At the DFT (LDA) level, a neutral Ge vacancy (V_Ge) (next to 1 S, 3 Se and 2 Te) in Ge5S2Se2Te in Cm, no. 8 (cell size N_atoms = 30) shows a calculated maximum gap around the Fermi energy of 0.343 eV and a calculated energy separation between the highest filled and lowest empty states of 0.000 eV.

At the HLE17 level, the (110) surface of Mg2TaN3 in C2/c, no. 15 (5.0 Å thick film) shows an ionization energy of 5.4 eV.

At the DFT (r2SCAN) level, K4AuBr2Cl in P2/m, no. 10 shows an incompressibility of 16 GPa.

According to DFT-PBEsol, a neutral B interstitial in Mg4Au3Bi in R-3m (32-atom cell) has a density of states within about 0.4 eV of the Fermi energy of 0.284 states/eV per atom.

According to DFT (LDA), a neutral Y vacancy (V_Y) (site 1 of 2) in Y4SnN2S in P-6m2, no. 187 (cell size N_atoms = 32) has a density of states within about 0.4 eV of the Fermi energy of 0.322 states/eV per atom.

According to SevenNet-0 (machine-learned potential), La3Ni7Cu2 in C2/m, no. 12 has a formation enthalpy of -0.3 eV atom⁻¹.

According to N12-SX, SnSi3 in Imm2 has a calculated energy gap of 0.9 eV.

At the rVV10 level, a nanosheet of HfVS2Se2 in Cm, no. 8 (1-layer slab) shows a density of states within about 0.2 eV of the Fermi energy of 0.424 states/eV per atom, a degree of spin polarisation around E_F of 80.29 % and a highest spin magnetic moment among all atomic sites of 1.168 μB.

According to LAK, La4MnOS6 in P6_3mc, no. 186 (remark: not the ground state) has a calculated maximum gap around the Fermi energy of 2.260 eV and a calculated energy separation between the highest filled and lowest empty states of 2.260 eV.

As measured, Lu2SiO5 (C2/c) has an optical gap of 6.6 eV (8 K). At the hybrid DFT (HSE06) level, Lu2SiO5 in P21/c shows a calculated maximum gap around the Fermi energy of 6.351 eV and a calculated energy separation between the highest filled and lowest empty states of 6.351 eV.

At the DFT (r2SCAN) level, TaNb2Mo2Si10 in Fmmm, no. 69 shows an average volume per atom of 14 A^3/atom.

At the SevenNet-0 (machine-learned potential) level, Ca substituting for Ba (Ca_Ba) (site 1 of 2) in Ba3Hf2InO9 in P-3m1, no. 164 (substituted fraction x = 1/6) shows a substitutional energy of 0.4 eV.